Simulation summary

compound	space group	system	functional	computed band-gap energy [eV]	experimental value
ordered Cd0.5Zn0.5Te	P3m1	(11-20) slab, thickness t = 4.4 Å	hybrid DFT (HSE06)	3.29	-
NbN	I4_1md	(110) slab, thickness t = 7.1 Å	HSE06@PBE	0.41	bulk NbN (phase not stated): band gap = 0 eV (a metal, no gap)
GaTlSeTe	P4/mbm	-	HSE06@PBE	0.95	-
ordered MgSe0.75Te0.25	Cm	-	HSE06+D3(BJ)	2.95	-
ZrOS	P3m1	sheet, 3-layer-thick film	DFT (LDA)	0.00	-
InSe	R3m	sheet, 1 layer	PBE0@PBE	3.06	InSe (rhombohedral gamma, R3m): band gap = 1.34 eV (few layers, 12 nm, photoluminescence)
InTe	I4/mcm	(101) slab, thickness t = 8.1 Å	DFT (PBEsol)	0.20	bulk InTe (tetragonal TlSe-type, I4/mcm): band gap = 0.4 eV (77 K, scanning tunnelling spectroscopy)
SnF4	I4/mmm	sheet, 4 layers	PBE+D3(BJ)	3.23	-
FeNaO2	R-3m	(11-20) slab, thickness t = 8.6 Å	DFT (LDA)	0.00	-
Cd3SeTe2	P3m1	(11-20) slab, thickness t = 9.2 Å	PBE0@PBE	2.65	-
Si6C3Sn2Ge	Cm	-	PBE+D3	0.00	-
ilmenite NbNaO3	-	(10-11) slab, thickness t = 17.9 Å	WC	3.76	bulk NbNaO3 (Pbcm): band gap = 3.48 eV